{"compound": "zinc-blende CdTe", "space_group": "F-43m, #216", "system": "+1% (001) biaxial strain", "method": "DFT (LDA)", "volume [Å³/atom]": 32.8, "experiment": "unstrained CdTe (F-43m): volume = 34.01 Å³/atom (diffraction)"}